* Li3CuF6 (R-3): r2SCAN shear modulus G 27 GPa, modulus of elasticity 71 GPa
* Hf$_2$ZrN$_4$ (Pnma): r2SCAN shear modulus G 121 GPa, modulus of elasticity 302 GPa
* LiV$_4$OF$_{11}$ (P1): r2SCAN+U shear modulus G 42 GPa, modulus of elasticity 98 GPa
* Ca$_3$Sn (Pm$\bar{3}$m): r2SCAN shear modulus G 31 GPa, modulus of elasticity 70 GPa
* delta-AlO(OH) (Pmn2$_1$): r2SCAN shear modulus G 147 GPa, modulus of elasticity 344 GPa; vs experiment: shear modulus 145.2 GPa (single crystal, Brillouin scattering)
* Mn$_3$Fe$_3$(PO$_4$)$_4$ (P2$_1$): r2SCAN shear modulus G 34 GPa, modulus of elasticity 91 GPa
* Si2TeS2 (Cc): r2SCAN+rVV10 shear modulus G 7 GPa, modulus of elasticity 18 GPa
* Nb$_2$CAs MAX phase (P6$_3$/mmc): r2SCAN shear modulus G 131 GPa, modulus of elasticity 327 GPa
* IrPt (R$\bar{3}$m): r2SCAN+D4 shear modulus G 126 GPa, modulus of elasticity 336 GPa
* HgBeS$_2$ (Pna2$_1$): r2SCAN+rVV10 shear modulus G 34 GPa, modulus of elasticity 89 GPa
* LaPd$_5$ (P6/mmm): PBEsol shear modulus G 55 GPa, modulus of elasticity 147 GPa
* ordered Ga$_{1.5}$Al$_{0.5}$O$_3$ (P$\bar{1}$): r2SCAN shear modulus G 88 GPa, modulus of elasticity 228 GPa
* MgAg$_3$Sn (Cmcm): r2SCAN+rVV10 shear modulus G 23 GPa, modulus of elasticity 63 GPa
* Sn$_3$Se$_3$S (P2$_1$/m): r2SCAN+rVV10 shear modulus G 19 GPa, modulus of elasticity 47 GPa
* CuGaAl$_4$Se$_8$ (P$\bar{4}$2m): r2SCAN shear modulus G 27 GPa, modulus of elasticity 67 GPa
* TlLaTe2 (R-3m): r2SCAN+rVV10 shear modulus G 18 GPa, modulus of elasticity 46 GPa